## monoclinic barium copper gold fluoride (BaCuAuF₆) (C2, no. 5)
SevenNet-0 (machine-learned potential) results
V/N: 16.9 Å³ per atom

## tetragonal CaAgGaAl₂ intermetallic (I4mm, no. 107)
MS2 results
V/N: 20.0 Å³ per atom

## tetragonal strontium actinium aluminum oxide (SrAcAlO₄) (I4mm, no. 107)
PBEsol results
V/N: 13.1 Å³ per atom

## rhombohedral ordered In₀.₄Ga₀.₂Al₀.₄P (R3m, no. 160)
HISS results
V/N: 22.1 Å³ per atom

## monoclinic ordered Zr₀.₅Ti₀.₅Ta₂Mo₃ (C2/m, no. 12)
PET-OMat-S (machine-learned potential) results
V/N: 17.0 Å³ per atom

## tetragonal gallium aluminum arsenide (Ga₂AlAs₃) (I-4m2, no. 119), P = 1 GPa
PET-OMat-S+D3(BJ) (machine-learned potential) results
V/N: 22.6 Å³ per atom

## tetragonal ordered In₀.₅Al₀.₅YN₂ (I-4, no. 82)
revTPSS results
V/N: 15.4 Å³ per atom

## rhombohedral zinc telluride (ZnTe) (R3m, no. 160)
PBEsol results
V/N: 27.9 Å³ per atom
experiment: ZnTe (F-43m): volume 28.22 Å³/atom (diffraction)

## rhombohedral ordered In₀.₂₅Al₀.₇₅As₀.₅Sb₀.₅ (R3m, no. 160)
PET-MAD-S 1.6 (machine-learned potential) results
V/N: 27.5 Å³ per atom

## trigonal Ta₂Si₃C₅ (P3m1, no. 156), -0.75% uniaxial deformation along [0001]
HSE06 results
V/N: 11.8 Å³ per atom

## trigonal ordered Hg₀.₅Cd₀.₅S₀.₅Te₀.₅ (P3m1, no. 156)
LDA results
V/N: 28.4 Å³ per atom

## cubic calcium gold arsenide (Ca₂AuAs) (Fm-3m, no. 225)
LDA results
V/N: 22.0 Å³ per atom

## tetragonal francium gallium oxide (FrGaO₂) (I-42d, no. 122)
PBEsol results
V/N: 18.1 Å³ per atom

## hexagonal molybdenum phosphide (Mo₂P₃) (P-6m2, no. 187)
revTPSS results
V/N: 15.3 Å³ per atom

## tetragonal tin telluride (SnTe₂) (I4/mmm, no. 139)
r2SCAN+rVV10 results
V/N: 31.6 Å³ per atom

## chalcopyrite-type CuPN₂
PET-OMat-S (machine-learned potential) results
V/N: 9.8 Å³ per atom

## orthorhombic thallium gallium selenide (TlGaSe₂) (Pmn2₁, no. 31)
N12 results
V/N: 25.9 Å³ per atom
experiment: TlGaSe2 (I4/mcm): volume 26.01 Å³/atom (diffraction)

## orthorhombic AlB₂PAs₂ (Imm2, no. 44), +3.6% uniaxial deformation along [010]
PET-OMat-S (machine-learned potential) results
V/N: 16.4 Å³ per atom

## rhombohedral yttrium copper telluride (Y₂CuTe) (R3m, no. 160)
LDA results
V/N: 25.0 Å³ per atom

## Ta2W4Mo (R-3m), +0.8% uniaxial strain along [0001]
BEEF-vdW results
V/N: 16.7 Å³ per atom

## YScSn2 (Pm)
r2SCAN results
V/N: 25.8 Å³ per atom

## RuPt5 (Cmmm)
PBEsol results
V/N: 14.7 Å³ per atom

## tetragonal Rh₂PtAl intermetallic (P4/mmm, no. 123)
r2SCAN+SOC results
V/N: 14.0 Å³ per atom

## triclinic Cs₂ZrBr₃Cl₃ (P1, no. 1)
r2SCAN+rVV10 results
V/N: 32.4 Å³ per atom

## trigonal sodium calcium lanthanum bromide (NaCaLaBr₆) (P3, no. 143), -1.5% equibiaxial strain in (11-20)
PET-OMat-S (machine-learned potential) results
V/N: 28.5 Å³ per atom

## tetragonal magnesium indium selenide (MgIn₂Se₄) (I-42m, no. 121)
GAM results
V/N: 31.0 Å³ per atom

## NbMo (Pm-3m)
r2SCAN results
V/N: 16.7 Å³ per atom

## orthorhombic NbRuMo₄ intermetallic (Cmm2, no. 35)
HSE06 results
V/N: 15.4 Å³ per atom

## monoclinic lanthanum yttrium oxide (LaYO₃) (P2/m, no. 10)
PBEsol results
V/N: 14.7 Å³ per atom

## orthorhombic Nb₂W₂CN₃ (Pmm2, no. 25)
HSE03 results
V/N: 10.5 Å³ per atom

## monoclinic gallium selenide (GaSe) (Cm, no. 8)
r2SCAN+D3(BJ) results
V/N: 24.5 Å³ per atom
experiment: GaSe (P63/mmc): volume 24.13 Å³/atom (diffraction)

## trigonal ZrAs₂O₆F₂ (P-3m1, no. 164), P = 8 GPa
HSE06+D3 results
V/N: 12.0 Å³ per atom